Calculated properties

formula, space group, system, functional, remark, result, observed
antifluorite disodium oxide, -, -, r²SCAN, -, average volume per atom 14 A^3/atom, volume 14.25 Å³/atom (diffraction)
scheelite-type calcium molybdenum oxide, -, -, r2SCAN+rVV10, -, net magnetization 0.0 μB per atom, -
Sn impurity in Al30Ga18N48 strained by +1%, -, -, "VASP (PBEsol, Makov-Payne)", -, (+/−) CTL depth -0.126 eV; U_eff 0.345 eV, -
Ru2Si2Sr, I4/mmm, -, GGA-PBE, -, mass per unit volume 6.22 g/cm3; cohesive energy of the solid 5.51 eV per atom; electronic density of states at the Fermi level N(EF) 0.39 per eV per atom, -
BeOs2V, Fm-3m, -, r²SCAN, -, mass per unit volume 14.74 g/cm3; decomposition energy ΔEd (compound minus competing phases) 32 meV per atom; cohesive energy of the solid 6.49 eV per atom; electronic density of states at the Fermi level N(EF) 0.49 per eV per atom, -
Cu2I3Li, Cmc2_1, -, r2SCAN+rVV10, -, mass per unit volume 5.02 g/cm3; decomposition energy ΔEd (compound minus competing phases) 33 meV per atom; cohesive energy of the solid 2.93 eV per atom, -
CaSiAs2, I-42d, -, HSE, -, theoretical smallest direct gap 2.08 eV, -
AsNpS, P2_1/m, -, r²SCAN, the magnetic order is undecided, maximum local magnetic moment 3.63 μB; magnetization 0.70 T; unsigned degree of spin polarisation at EF 53 %; min(E_non-FM) − EFM 3 meV per magnetic atom, -
Li2PtAs, F-43m, compare: mixture, BEEF-vdW, -, BEEF-vdW formation energy -0.608 eV per atom; BEEF-vdW ensemble standard deviation of the formation energy 0.114 eV per atom; ensemble spread of the energy of decomposition into competing phases 51 meV per atom; proportion of ensemble members predicting it to be more stable than the competing-phase mixture 13 %, -
cubic stannous tungstate, -, -, r²SCAN, -, energy gain on self-trapping of an excess electron 1.14 eV; separation between the self-trapped electron level and the bottom of the conduction band 2.56 eV, -
cation-initiated Ga4PSb3 on Ga3InAs4 under +1% strain, -, -, our DFT code (PBE), positive if it keeps its carrier in the second material, valence band offset -0.500 eV; CBM offset 0.275 eV, -
CaO3PdSr, Imm2, (101) slab, r2SCAN+rVV10, -, surface energy σ 1.3 J m⁻², -